When a P_Si center (site 2 of 2) in ordered Sn0.125Ge0.625Si0.25 (space group P3m1) (1 out of 8) is calculated with PET-OMAD-S (machine-learned potential), the ΔE_sub is 0.33 eV.
We ran PBEsol+D3 on ordered AlAs0.5P0.5 (space group P-4m2) and found that its calculated band-gap energy is 1.09 eV.
When a F_O center in MnO (space group R-3m) ((0001)-oriented, in-plane biaxial strain of +4.5%, 1 of 16 sites doped) is calculated with GGA-PBE, the unit-cell parameter a is 3.327 angstrom, the unit cell dimension c is 7.165 angstrom, the ⟨d⟩ from the doped site to its 6 NNs is 2.381 angstrom and the relative variation of the volume per atom is 0.811 %.
As measured, Lu (P63/mmc) has a work function of 3.3 eV (experimental value quoted from Michaelson's 1977 compilation). When hexagonal close-packed Lu(0001) surface (5.5 Å thick) is calculated with revPBE, the work function φ is 2.92 eV.
We ran r2SCAN meta-GGA on a V_Ta× center in Ta4N5 (space group I4/m) (supercell of 36 atoms) and found that its electronic density of states near the Fermi level (within about 0.4 eV) is 0.155 states/eV per atom.
We ran SevenNet-l3i5+D3(BJ) (machine-learned potential) on YTaBr4Cl4 (space group P2) and found that its K0 is 12 GPa.
When TiSi (space group Cmmm) is calculated with GGA-PBEsol, the electronic density of states near the Fermi level (within about 0.2 eV) is 0.544 states/eV per atom.
When Cu2Co(001) surface (space group I4/mmm) (5.6 Å thick) is calculated with GGA-PBE, the work function φ is 4.67 eV.